Computed values

| crystal | space group | system | theory | volume [Å³ per atom] | lab value |
|---|---|---|---|---|---|
| TaW₅Mo₄ | P4/mmm, #123 | (001)-plane biaxial strain: -1.5% | PBEsol | 15.4 | - |
| Nb3Si5C8 | P3m1 | - | r2SCAN | 11.8 | - |
| YPd2Al3 | P6/mmm | - | r2SCAN | 17.4 | - |
| Sc₆MgZnO₂ | Fm3̄m, #225 | (110)-plane biaxial strain: -0.8% | r2SCAN | 17.0 | - |
| Cd₂SnS₃ | C2/m, #12 | Immm configuration | PBEsol | 21.0 | - |
| spinel lithium molybdate | - | - | r2SCAN | 10.6 | Li2MoO4 (R-3): volume 13.49 Å³/atom (150 K, diffraction) |
| CuAgNiSn₂ | P3m1, #156 | - | SG4 | 17.2 | - |
| Ti2Ru | P-3m1 | - | MACE-MPA-0 (machine-learned potential) | 15.1 | - |